Calculated properties

According to PBEsol, rock-salt titanium nitride (Fm-3m) has a density of electronic states g(E) within roughly 0.2 eV on either side of the Fermi level of 0.419 states/eV per atom and a Fermi-surface average of vF of 7.121 10⁵ m/s. According to PBE, a neutral vacant sulfur site (Va_S) (site 3 of 3) in S₃SeTeZn₅ (Cm) (30-atom cell) has a mean radial shift ⟨Δr⟩ of the defect's first neighbours (negative if inward) of -0.198 Å and a largest host-atom relaxation distance of 0.830 Å. According to PBE, HfSnWGeO8 (Imm2) (remark: doubtful: it includes the strain energy of another functional's geometry) has an E_form of -2.07 eV atom⁻¹. According to PBE+D3(BJ), In₈S₃Se₃Te₂ (P3m1) has an E_form of -0.44 eV atom⁻¹. According to SevenNet-0 (machine-learned potential), a neutral S vacancy (next to 1 Hf and 2 Pt) in HfPtS2Se2 (Pm) (24-atom cell, from the pure elements) (remark: doubtful: it includes the strain energy of another functional's geometry) has a formation energy of 0.67 eV. At the PBEsol level, W2MoO9 (P-3m1) shows a volume per atom of 13.7 A^3/atom. According to r2SCAN, a neutral vacant calcium site (Va_Ca) in CaHg (Cmmm) (under +1% of biaxial strain in the (110) plane, 32-atom cell) (remark: doubtful) has a density of electronic states g(E) within roughly 0.4 eV on either side of the Fermi level of 0.595 states/eV per atom. According to PBE+D3, a nanosheet of BiSbTe₃ (R3m) (1 layer) (remark: doubtful) has a valence band maximum below the vacuum level of 5.05 eV. At the r2SCAN+rVV10 level, Nb₃Te₄(0001) surface (P6₃/m) (7.2 Å film) (remark: doubtful: it includes the strain energy of another functional's geometry) shows a surface formation energy of 1.00 J m-2. According to PET-OMAD-S (machine-learned potential), GaAl3B2N6 (Cm) has a bulk elastic modulus of 169 GPa. At the PBEsol level, a neutral vacant oxygen site (Va_O) (site 6 of 8) in GeO₈Si₂Sn (P1) (24-atom cell, from the pure elements) shows a formation energy of 3.92 eV. According to LDA, PtSn₄(001) surface (Ccce) (9.6 Å film) has an electron work function of 4.60 eV. As measured, PtSn4 (orthorhombic PtSn4, Ccce) has a work function of 4.7 eV (film, (010) face, photoemission secondary electron cut-off). According to SevenNet-l3i5 (machine-learned potential), Ag₂HfPbSe₄ (C2) has a volume per atom of 31.2 A^3/atom. According to PBE, an iodine dopant on a sulfur site (I_S) in silver sulfide (Cmcm) (1 in 8) has a unit cell dimension a of 4.489 Å, a b-axis length of 7.922 Å, a lattice parameter c of 8.017 Å, a mean dopant–neighbour distance over the 5 closest atoms of 2.999 Å and a lattice volume change on a per-atom basis of 4.952 %. According to PBE, the (11-20) surface of BaAu2 (P6/mmm) (7.2 Å film) (remark: doubtful: it includes the strain energy of another functional's geometry) has a surface formation energy of 0.60 J m-2. According to LDA, fcc iridium(111) surface (11.2 Å film) (remark: doubtful: it includes the strain energy of another functional's geometry) has a surface formation energy of 2.80 J m-2.